{"formula": "Cs2AgYCl6", "sg": "Fm-3m", "case": "+2% biaxial strain in the (001) plane", "xc": "MS2", "calculated smallest valence-to-conduction band gap at the same k-point [eV]": 4.340}
{"formula": "ordered Mg0.5Zn0.5O", "sg": "R3m", "case": "at 4 GPa", "xc": "PBE", "calculated smallest valence-to-conduction band gap at the same k-point [eV]": 1.420, "observed": "Mg0.5Zn0.5O (alloy, P63mc): band gap 4.5 eV (film)"}
{"formula": "CsReN2F2", "sg": "C2/c", "case": "+2% [100] uniaxial strain, lateral dimensions fixed", "xc": "vdW-DF-cx", "calculated smallest valence-to-conduction band gap at the same k-point [eV]": 1.083}
{"formula": "YAlGa2N4", "sg": "I-4", "case": "+1.6% uniaxial strain along [001]", "xc": "r2SCAN", "calculated smallest valence-to-conduction band gap at the same k-point [eV]": 2.943}